DFT results

Compound; Space group; Case; Theory; Remark; Volume [Å³/atom]; observed
Rb₂Cr₄O₇; Cm, monoclinic; -; PBE+U; -; 13.3; -
MgZnO₂; P3m1, trigonal; under biaxial strain of +2% in the (0001) plane; LAK; -; 12.3; -
ZrSiO₄; Fmmm, orthorhombic; -; GGA-PBEsol; -; 23.9; ZrSiO4 (I41/amd): volume 10.90 Å³/atom (diffraction)
B20 NiSi; P2₁3, cubic; -; r²SCAN; -; 11.1; NiSi (Pnma): volume 12.09 Å³/atom (diffraction)
Sr₇CaTi₈O₂₄; Pm3̄m, cubic; under biaxial strain of +0.5% in the (111) plane; PET-OMat-S (machine-learned potential); -; 12.3; -
Ca₅OSe₄; I4/mmm, tetragonal; at 8 GPa; optB88-vdW; -; 21.3; -
Rb₂Mn₃GeAs₄; C222, orthorhombic; -; GGA-PBE; -; 24.8; -
ScPb₂TaO₆; Pmm2, orthorhombic; under biaxial strain of -2% in the (001) plane; CHGNet 0.3.0 (machine-learned potential); -; 13.9; -
HfZrVN₃; P3m1, trigonal; -; GGA-PBE; doubtful; 10.9; -
Ru2Rh; C2/c; -; PET-MAD-S 1.6 (machine-learned potential); -; 13.6; -
Ba₂ZrTiO₆; Fm3̄m, cubic; under biaxial strain of +1% in the (001) plane; PET-OMat-S (machine-learned potential); -; 14.3; -
TaPbCSn; Pmm2, orthorhombic; at 10 GPa; GGA-PBE; -; 19.0; -
K₂PdCl₄; P4/mmm, tetragonal; under biaxial strain of +1.5% in the (001) plane; SCAN; -; 29.2; unstrained K2PdCl4 (P4/mmm): volume 28.77 Å³/atom (diffraction)
tiemannite (HgSe); -; under biaxial strain of -1.2% in the (111) plane; r²SCAN; -; 29.2; unstrained HgSe (F-43m): volume 27.98 Å³/atom (diffraction)
AgCuAl; P3m1, trigonal; -; EAM (force field); -; 15.4; -
CaIn₂Al₂; Imm2, orthorhombic; -; GGA-PBE; -; 24.9; -
GeSi₃; R3m, rhombohedral; -; GFN1-xTB (tight binding); -; 22.5; -
wurtzite CuCl; P6₃mc, hexagonal; -; GFN1-xTB (tight binding); -; 20.9; volume 21.25 Å³/atom (diffraction)
Zn5Se2Te3; R3m; -1% biaxial strain in the (10-10) plane; GGA-PBE; -; 26.8; -
perovskite RbMnF₃; -; -; GGA-PBEsol; -; 14.9; -
Ta₂NbC₃; Amm2, orthorhombic; -; GGA-PBEsol; -; 11.3; -
LiLaTa2O6; P4/mmm; -; GGA-PBEsol; -; 12.7; -
La₃Ti₂N₃O₄; Immm, orthorhombic; -; GGA-PBE; -; 13.5; -
TiCoPtCu; Pmmm; -; GGA-PBE; -; 13.2; -